tetragonal Mn₂B | BLYP | formation enthalpy: -0.3 eV per atom; vs experimental value: formation enthalpy = -91.6 kJ/mol (tetragonal, 298 K)
UAs₂ [P4/nmm] | r2SCAN | formation enthalpy: -0.9 eV per atom; vs experimental value: formation enthalpy = -251 kJ/mol (298 K)
GdIn3 [Pm-3m] | RPBE | formation enthalpy: -0.4 eV per atom
t-ZrO₂ | HSE06 | formation enthalpy: -3.6 eV per atom; vs experimental value: ZrO2 (baddeleyite, P21/c): formation enthalpy = -1100.6 kJ/mol (298 K)
alpha-LiIO₃ | PBEsol | formation enthalpy: -1.0 eV per atom; vs experimental value: formation enthalpy = -122.35 kcal/mol (298 K)
Cr₃B₄ [Immm] | r2SCAN | formation enthalpy: -0.4 eV per atom; vs experimental value: formation enthalpy = -281.2 kJ/mol (orthorhombic, 298 K)
CsCu2I3 [Cmcm] | BLYP (remark: it relaxed far from the starting structure) | formation enthalpy: -0.7 eV per atom
Mn₃B₄ [Immm] | AM05 | formation enthalpy: -0.5 eV per atom; vs experimental value: formation enthalpy = -236.4 kJ/mol (orthorhombic, 298 K)
K₂B₄O₇ [P1̄] | r²SCAN+rVV10 | formation enthalpy: -2.6 eV per atom; vs experimental value: K2B4O7 (phase not stated): formation enthalpy = -2.658 eV/atom (polycrystal, 298 K, solution calorimetry)
Heusler SnZrPd₂ | rev-vdW-DF2 | formation enthalpy: -0.7 eV per atom
wolframite NbInO₄ | MS2 | formation enthalpy: -2.3 eV per atom
AlPd₂ [Pnma] | PET-MAD (a learned potential that was trained on r²SCAN), at its own relaxed structure and not DFT's | formation enthalpy: -0.8 eV per atom
Au₂Nb [P6/mmm] | r2SCAN | formation enthalpy: -0.2 eV per atom
SbAs [R3m] | LDA | formation enthalpy: 0.0 eV per atom
CdTe | rVV10 | formation enthalpy: -0.4 eV per atom; vs experimental value: formation enthalpy = -22.1 kcal/mol, or -0.479 eV/atom (zincblende)
3R-ZrCl₂ [R3m] | rVV10 | formation enthalpy: -1.9 eV per atom; vs experimental value: ZrCl2 (phase not stated): formation enthalpy = -502 kJ/mol (298.15 K)
LaIr2 [Fd-3m] | r²SCAN+D4 | formation enthalpy: -0.8 eV per atom
TaCl3 [C2/m] | r²SCAN+rVV10 | formation enthalpy: -1.5 eV per atom; vs experimental value: TaCl3 (cubic): formation enthalpy = -1.431 eV/atom (298 K)
RbBi2 [Fd-3m] | HSEsol | formation enthalpy: -0.3 eV per atom
spinel Fe₂CdO₄ [Fd3̄m] | HSE06 | formation enthalpy: -1.6 eV per atom; vs experimental value: formation enthalpy = -1069.8 kJ/mol, or -1.584 eV/atom
V₄Ba₂Te₃O₁₈ [C2/c] | HSE06, corrected for spin-orbit coupling | formation enthalpy: -2.1 eV per atom
Sc₅Si₃ [P6₃/mcm] | vdW-DF-cx | formation enthalpy: -0.8 eV per atom; vs experimental value: formation enthalpy = -719.1 kJ/mol (solute-solvent drop calorimetry at 1473 K)
TlCuSe2 [I-42d] | HSEsol | formation enthalpy: -0.3 eV per atom; vs experimental value: formation enthalpy = -97.22 kJ/mol (298 K, EMF with liquid electrolyte)
MoLi₂O₄ [R3̄] | BLYP | formation enthalpy: -2.4 eV per atom; vs experimental value: formation enthalpy = -363.36 kcal/mol (298 K)
full-Heusler Pd₂LiGe | HSEsol | formation enthalpy: -0.7 eV per atom
Nd2Te3 [Pnma] | PBE | formation enthalpy: -1.5 eV per atom; vs experimental value: Nd2Te3 (phase not stated): formation enthalpy = -190 kcal/mol (298 K)
Co₃Nb [P6₃mc] | optB88-vdW | formation enthalpy: -0.1 eV per atom; vs experimental value: Co3Nb (phase not stated): formation enthalpy = -14.1 kcal/mol (298 K)
A15 GaMo₃ | r²SCAN0 | formation enthalpy: -0.2 eV per atom; vs experimental value: formation enthalpy = -66.4 kJ/mol (powder, high-temperature direct synthesis calorimetry)
antifluorite PbMg₂ | rev-vdW-DF2 | formation enthalpy: -0.1 eV per atom; vs experimental value: formation enthalpy = -52.72 kJ/mol (antifluorite, 300 K)
FeB-type HfSi | BEEF-vdW | formation enthalpy: -0.8 eV per atom; vs experimental value: formation enthalpy = -142 kJ/mol (298 K)
half-Heusler HfNiSn [F-43m] | r²SCAN+D3 | formation enthalpy: -0.7 eV per atom
Ni₁₂Yb₂P₇ [P6̄] | HSEsol | formation enthalpy: -0.8 eV per atom